Calculated properties

| Compound | Space group | Case | Theory | Remark | Result | measured |
|---|---|---|---|---|---|---|
| (001)-oriented Eu3Pd4As4 surface | Pmmm | top layer Eu, then As | r²SCAN | - | work function 2.2 eV | - |
| K2ZrSi3O9 | P63/m | Si on Zr's site | r2SCAN with HSE06 band edges | - | transition level above valence band (+1/0) 1.41 eV; transition level below conduction band (+1/0) 5.27 eV | - |
| AgNiF3 | Cmcm | (001) surface, ending in half a plane of AgF over F | r2SCAN+U | - | outer atoms move out from slab middle (Ag) -0.26 Å; outer atoms move out from slab middle (F) -0.04 Å | - |
| beta-Ge3N4 | - | silicon substitutional on nitrogen, Wyckoff position 6h (0.33, 0.3, 0.25) | r2SCAN with HSE06 band edges | - | emission width at 300 K (hole capture at charge -1) 0.54 eV | - |
| Sr2NbN3 | C2/c | V on Nb's site | r2SCAN with HSE06 band edges | further charges may be stable | transition level above valence band (+4/+1) 0.11 eV; transition level below conduction band (+4/+1) 3.25 eV; transition level above valence band (+1/0) 0.20 eV; transition level below conduction band (+1/0) 3.16 eV; transition level above valence band (0/-1) 2.99 eV; transition level below conduction band (0/-1) 0.37 eV | - |
| Sb2S3 | P-1 | magnesium substitutional on antimony, Wyckoff 2i, x = 0.39, y = 0.37, z = 0.83, growth conditions giving the defect its lowest formation energy | r2SCAN+rVV10 with HSE06 band edges | - | formation energy with Fermi level at valence band top (charge +1) 0.97 eV; formation energy with Fermi level at valence band top (charge -1) 2.62 eV | - |
| wurtzite ZnO | - | sulfur substitutional on oxygen complexed with a sodium substitutional on zinc | HSE06 | - | transition level above valence band (+3/+1) 0.80 eV; transition level below conduction band (+3/+1) 1.73 eV; transition level above valence band (+1/-1) 0.93 eV; transition level below conduction band (+1/-1) 1.60 eV | - |
| Nd3S4 | I-43d | (100) surface, ending in half a plane of Nd over 2 S | r²SCAN | - | outer atoms move out from slab middle (Nd) -0.24 Å | - |
| BN1−xAsx (x = 0.071) | P63/mmc | random mixed crystal | r2SCAN+rVV10 | The cell didn't keep the structure that is given, since its atoms moved up to 2.0 Å from their sites and it was strained by 18%, so its values are those of a distorted form | volume 11 Å³ per atom | - |
| (102)-oriented ordered Mg0.25Cd0.5Zn0.25Se surface | I-4 | top layer MgCd2ZnSe3, then Se, from the bulk band edges | HSE06 | - | ionization potential 6.5 eV | - |
| BiSc(BO3)2 | R-3 | missing oxygen atom, under the most favorable growth conditions for the defect | r2SCAN with HSE06 band edges | further charges may be stable | formation energy with Fermi level in mid gap 2.40 eV | - |
| CaFe2O4-type BaLa2O4 | - | missing oxygen atom, multiplicity 4, Wyckoff letter c, fractional position 0.49, 0.25, 0.28 | r2SCAN with HSE06 band edges | further charges may be stable | zero phonon line (hole capture at charge +1) 3.09 eV; relaxation energy (hole capture at charge +1) 0.71 eV; mean phonon energy (hole capture at charge +1) 46 meV; lower bound on the Huang Rhys factor (hole capture at charge +1) 15.4; classical barrier to nonradiative capture (hole capture at charge +1) 2.01 eV; emission peak if radiative (hole capture at charge +1) 2.38 eV | - |
| phi-AgIn2 | - | - | r²SCAN | - | volume 22 Å³ per atom | volume 22.17 Å³/atom (diffraction) |
| Cd2B2O5 | P-1 | missing oxygen atom, crystallographic site 2i, (x, y, z) = (0.27, 0.7, 0.06) | r2SCAN with HSE06 band edges | further charges may be stable | zero phonon line (hole capture at charge 0) 2.35 eV; relaxation energy (hole capture at charge 0) 1.25 eV; mean phonon energy (hole capture at charge 0) 60 meV; classical barrier to nonradiative capture (hole capture at charge 0) 0.24 eV; emission peak if radiative (hole capture at charge 0) 1.10 eV; emission width at 300 K (hole capture at charge 0) 0.71 eV | - |
| BAs | F-43m | migration of the Zr_B–v_B pair, zinc-blende, charge state -2 | r²SCAN | - | migration barrier (in all three dimensions) 2.91 eV | - |
| CdSiAsP | Cc | arsenic-on-silicon antisite defect | r2SCAN with HSE06 band edges | - | zero phonon line (hole capture at charge 0) 1.15 eV; relaxation energy (hole capture at charge 0) 0.16 eV; mean phonon energy (hole capture at charge 0) 33 meV; lower bound on the Huang Rhys factor (hole capture at charge 0) 4.7; classical barrier to nonradiative capture (hole capture at charge 0) 1.55 eV; emission peak if radiative (hole capture at charge 0) 0.99 eV | - |